Computed values

[HSE] SrHfO3 (Pnma): B (HSE06) = 165 GPa, modulus of rigidity from HSE06 = 98 GPa, E (HSE06) = 245 GPa [observed: shear modulus 87.9 GPa (orthorhombic perovskite, ceramic, 298 K, 91% dense, ultrasonic pulse-echo), Young's modulus 220 GPa (orthorhombic perovskite, ceramic, 298 K, 91% dense, ultrasonic pulse-echo)]
[HSE] K₂Dy₄Cu₄S₉ (C2/m, #12): B (HSE06) = 57 GPa, modulus of rigidity from HSE06 = 34 GPa, E (HSE06) = 85 GPa
[HSE] AlHfF₇ (P2₁/c, #14): B (HSE06) = 107 GPa, modulus of rigidity from HSE06 = 74 GPa, E (HSE06) = 180 GPa
[HSE] zinc-blende BP (F4̄3m, #216): B (HSE06) = 174 GPa, modulus of rigidity from HSE06 = 175 GPa, E (HSE06) = 394 GPa [observed: bulk modulus 173 GPa (zinc blende, elastic measurements), shear modulus 136 GPa, Young's modulus 324 GPa]